With PET-OMat-S (machine-learned potential), we obtain for neutral antisite Cu on the P sublattice (10-fold site) in Cu2RbCs3P2 (space group Pm) (32-atom cell, from the pure elements) a defect formation enthalpy ΔH_f of 3.16 eV. With GGA-PBEsol, we obtain for Lu4ScLa3S12 (space group Pm) an E_form of -2.10 eV per atom. With r²SCAN, we obtain for Fe6ZrGe6 (space group P6/mmm) (remark: not the ground state) a DOS within ~0.4 eV of E_F of 0.476 states/eV per atom, a spin polarisation near the Fermi level of -16.64 % and a largest on-site spin moment of 2.570 Bohr magnetons. Experimentally, it has an ordered moment of 1.96 μB (for Fe, 2 K, powder neutron diffraction). With r²SCAN, we obtain for Be substituting for Ru in RuO2 (space group Pa-3) (1 in 8) a lattice constant a of 4.850 Å, an average distance from the impurity site to the 6 nearest atoms of 2.098 Å and a relative change in volume per atom of 0.709 %. With r²SCAN, we obtain for a Ti substitutional on Ga in GaMnGe (space group P4/nmm) (1 in 8) (remark: doubtful) a lattice constant a of 4.056 Å, a lattice parameter c of 5.855 Å, an average distance from the impurity site to the 9 nearest atoms of 2.708 Å and a relative change in volume per atom of 0.728 %. With PET-OMat-S (machine-learned potential), we obtain for the Au4Mn3 (110) surface (space group I4/mmm) (4.7 Å film) (remark: not the ground state) a surface energy per unit area of 0.81 J/m2. Calculations on SnGaPdSc3 (space group I4/mmm) with HSE yield a calculated VBM–CBM gap of 0.00 eV. With r2SCAN+D3(BJ)-ATM, we obtain for C substituting for N (site 5 of 5) in In4Al2N5P (space group P3m1) (1 in 15) an energy of substitution of 2.73 eV. Calculations on the ordered MgS0.5Se0.5 (110) surface (space group I-42d) (10.2 Å film) with HSE yield a surface energy per unit area of 0.55 J/m2. With DFT-LDA, we obtain for MoOCl3 (space group C2) a largest on-site spin moment of 0.722 Bohr magnetons. Calculations on a Zr substitutional on Ti in CuNi2Ti (space group Pmmn) (1 in 8) with r²SCAN yield a lattice constant a of 4.214 Å, a lattice constant b of 5.160 Å, a lattice parameter c of 4.410 Å, an average distance from the impurity site to the 12 nearest atoms of 2.632 Å and a relative change in volume per atom of 1.619 %. Calculations on a P substitutional on B in Mg2B (space group C2/m) (1 in 18) with HSE yield a DOS within ~0.4 eV of E_F of 0.253 states/eV per atom. With DFT-LDA, we obtain for Sr2Rh4Sn3Sb (space group C222) a DOS within ~0.4 eV of E_F of 0.584 states/eV per atom. With HSE, we obtain for the (101) surface of BaIr2Sn2 (space group I4/mmm) (12.5 Å film) a work function of 3.72 eV. With PET-OMat-S (machine-learned potential), we obtain for a neutral Ti vacancy in GaTiMg2 (space group P4/mmm) (32-atom cell, from the pure elements) a defect formation enthalpy ΔH_f of 1.11 eV. With GGA-PBEsol, we obtain for a Sb substitutional on Si in InLiSi2O6 clinopyroxene (1 in 8) a total spin magnetic moment of the cell of 1 Bohr magnetons and a largest on-site spin moment of 0.226 Bohr magnetons. Calculations on NiRh7 (space group Fm-3m) with HSEsol yield a DOS within ~0.4 eV of E_F of 0.743 states/eV per atom, a spin polarisation near the Fermi level of -11.07 % and a largest on-site spin moment of 1.337 Bohr magnetons. With r²SCAN, we obtain for the V5Si (100) surface (space group Cmmm) (6.1 Å film) a DOS within ~0.2 eV of E_F of 1.149 states/eV per atom. Calculations on neutral antisite Cr on the Zn sublattice (3-fold site) in ZnCrSF5 (space group P1) (32-atom cell) with r²SCAN yield a total spin magnetic moment of the cell of 14 Bohr magnetons and a largest on-site spin moment of 2.602 Bohr magnetons. Calculations on VHfO4 (space group P2/c) with r²SCAN yield a lattice constant a of 4.847 Å, a lattice constant b of 5.115 Å and a lattice parameter c of 5.000 Å. Calculations on the PtY3Mg3Si2 (10-10) surface (space group P-62m) (12.4 Å film) with HISS+SOC (remark: doubtful: it includes the strain energy of another functional's geometry) yield a surface energy per unit area of 1.39 J/m2. With r²SCAN, we obtain for a Sb substitutional on S in a sheet of SnSSe (1 in 12) (remark: doubtful) an electron affinity χ of 5.71 eV. With SevenNet-l3i5 (machine-learned potential), we obtain for the CsO4Br (001) surface (space group I4_1/amd) (14.8 Å film) a surface energy per unit area of 0.07 J/m2. With HSE, we obtain for Ta substituting for V in Sr2VN3 (space group C2/c) (1 in 4) (remark: doubtful: it includes the strain energy of another functional's geometry) an energy of substitution of 0.28 eV. Calculations on RhTaSi (space group Pnma) with BEEF-vdW (remark: doubtful: it includes the strain energy of another functional's geometry) yield an E_form of -0.80 eV per atom. With r²SCAN, we obtain for Ag2MgSiS4 (space group I-42m) an average electron effective mass of 0.25 mₑ. With r²SCAN, we obtain for the Co2YLa (010) surface (space group Amm2) (6.0 Å film) a DOS within ~0.2 eV of E_F of 1.049 states/eV per atom. Calculations on a neutral Pb vacancy (site 1 of 2) in SnPb4Te5 (space group Immm) (30-atom cell) with r²SCAN yield a calculated maximum gap around the Fermi energy of 0.799 eV and a calculated energy of the lowest unoccupied state relative to the highest occupied state of 0.000 eV. As measured, Pb0.8Sn0.2Te (alloy, Fm-3m) has a band gap of 0.21 eV (300 K, p-type, near-surface region, from extrapolation of capacitance curve, electrolyte capacitance-voltage). With HSE, we obtain for the GaInBP3 (010) surface (space group Cm) (9.1 Å film) an ionization potential (IP) of 5.68 eV. With r2SCAN-L, we obtain for Pt3Co (space group I4/mmm) a calculated VBM–CBM gap of 0.00 eV. Calculations on a Hg substitutional on Ga in GaIn3P3As (space group Amm2) (1 in 4) with r²SCAN yield a lattice constant a of 4.125 Å, a lattice constant b of 8.309 Å, a lattice parameter c of 11.80 Å, an average distance from the impurity site to the 4 nearest atoms of 2.605 Å and a relative change in volume per atom of 1.209 %. With HSE06@PBE, we obtain for GeO2 (space group I-42d) a calculated maximum gap around the Fermi energy of 5.726 eV and a calculated energy of the lowest unoccupied state relative to the highest occupied state of 5.726 eV. Measurements on GeO2 (rutile, P42/mnm) find a band gap of 4.68 eV.